DFT results

DFT (LDA) run on SnGe5Si2 (No. 35), ε_biax = +3% in the (001) plane finished: density of states within about 0.2 eV of the Fermi energy = 0.044 states/eV per atom, E_strained − E_unstrained = 15.27 meV/atom, avg. in-plane stress (+ = tension) = 3.364 GPa
DFT-r2SCAN run on InS (Pnnm) (remark: without LO-TO splitting) finished: highest Γ-point phonon frequency = 338 1/cm; vs lab value: highest zone-centre phonon = 317.6 cm⁻¹ (single crystal, 300 K, Raman scattering)
r2SCAN+SOC run on La3Zn2Ga (P4/mmm) finished: density of states within about 0.2 eV of the Fermi energy = 1.034 states/eV per atom
Hartree-Fock run on GaZn2AgSe4 (No. 121), under uniaxial strain of +2.4% in the [110] direction finished: E_strained − E_unstrained = 2.879 meV/atom, longitudinal stress in uniaxial tension (+) or compression (−) = 1.447 GPa